We ran r²SCAN on Mn2NiLaN3 (Cmcm, No. 63) and found that its largest atomic moment is 3.08 μB, its magnetisation is 0.00 T, its size of the spin polarisation at Fermi level is 0.00 % and its lead of parallel spins over the best other order is -132 meV per magnetic atom.
When NiZnSrO3 (P21/m, No. 11) is calculated with r²SCAN+U, the density is 5.62 g/cm³ and the energy above competing phases is 118 meV/atom.
We ran r²SCAN+U on NaV(PO4)F (Pna21) (remark: the magnetic order is undecided) and found that its largest atomic moment is 1.56 μB, its magnetisation is 0.22 T and its lead of parallel spins over the best other order is 0.0 meV per magnetic atom.
When Mn3CaSi2 (P6/mmm, No. 191) is calculated with r²SCAN, the formation energy is -0.34 eV/atom.
When VCr2Cu (P21/m) is calculated with r²SCAN, the formation energy is 0.01 eV/atom.
When Th2SrH6 (P-3m1, No. 164) is calculated with r²SCAN, the density is 7.14 g/cm³, the energy above competing phases is 7 meV/atom, the cohesive energy is 3.66 eV/atom and the states at Fermi level is 0.18 per eV per atom.
When Co15CrSc8 (R-3m, No. 166) (no spin) is calculated with r²SCAN, the volume is 13.1 Å³/atom.
When ThCu6O8 (Fm-3m, No. 225) is calculated with r²SCAN, the bulk modulus is 136 GPa.
When BeIn2Al6SiN10 (P1) is calculated with HSE, the computed band gap is 4.26 eV.
We ran HSE on ordered Cd0.5Zn1.5AsI (C2, No. 5) and found that its volume is 29.5 Å³/atom.
We ran r²SCAN on InBa2F7 (P212121, No. 19) and found that its computed band gap is 6.03 eV.
We ran r²SCAN on ScAgO2 (R-3m, No. 166) and found that its density is 6.12 g/cm³, its energy above competing phases is 116 meV/atom and its cohesive energy is 5.53 eV/atom.
When pyrite-type RuSe2 is calculated with r²SCAN+rVV10, the volume is 17.6 Å³/atom. As measured, it has a volume of 17.42 Å³/atom (diffraction).
When Al4CoY (Cmcm, No. 63) is calculated with r²SCAN, the magnetic moment is 0.00 μB/atom.
We ran r²SCAN+rVV10 on SnPtIrSiSb (P21, No. 4) and found that its volume is 19.2 Å³/atom.
When HfHO (P-4m2, No. 115) is calculated with r²SCAN+rVV10, the magnetic moment is 0.00 μB/atom.